Simulation summary

* InBi (indium monobismuthide) (space group P4/nmm): GGA-PBEsol formation energy -0.01 eV/atom
* NbRu₂Al (space group Fm3̄m): PET-OMAD-S (machine-learned potential) formation energy -0.64 eV/atom
* SrCa₃O₄ (space group C2/m): MACE-MPA-0+D3(BJ) (machine-learned potential) formation energy -3.16 eV/atom
* HfZr₂N₃ (space group P2₁/m): GGA-PBE formation energy -1.76 eV/atom
* FeMn (space group Pm3̄m): DFT-LDA formation energy 0.09 eV/atom
* Pd₃PtGe₂Si₂ (space group Pm): GGA-PBE formation energy -0.51 eV/atom
* In₈PN₃As₄ (space group R3m): r2SCAN meta-GGA (remark: doubtful: it includes the strain energy of another functional's geometry) formation energy -0.06 eV/atom
* Na₃LiH₈O₄Cl₄ (space group C2/m): r2SCAN meta-GGA formation energy -1.46 eV/atom
* BaSr₂ZrTi₂O₉ (space group P3̄m1): MACE-MPA-0+D3(BJ) (machine-learned potential) formation energy -3.38 eV/atom
* WMoGe₂Si₂ (space group Amm2): PBE+rVV10L (remark: doubtful: it includes the strain energy of another functional's geometry) formation energy -0.23 eV/atom
* Co₂FeAl (space group P4/mmm): GGA-PBE formation energy -0.32 eV/atom [experiment: Co2FeAl (alloy, Pm-3m): formation enthalpy = -90 kJ/mol (298 K, high-temperature direct synthesis calorimetry)]
* NbS (space group P-6m2): GGA-PBEsol formation energy -1.12 eV/atom
* ZrSnSe₄ (space group P2/m), two-dimensional structure, 1-layer: PET-OMAD-S (machine-learned potential) (remark: doubtful: it includes the strain energy of another functional's geometry) formation energy -0.78 eV/atom
* GeBiSbTe₄ (space group R3m), two-dimensional structure, 1-layer: r2SCAN+rVV10 (remark: doubtful: it includes the strain energy of another functional's geometry) formation energy -0.11 eV/atom
* GeSc₂S₄ (space group I4̄m2): DFT-LDA (remark: doubtful: it includes the strain energy of another functional's geometry) formation energy -1.50 eV/atom
* Ge4SSeTe2 (space group Pm), sheet, 1 layer: rev-vdW-DF2 formation energy -0.10 eV/atom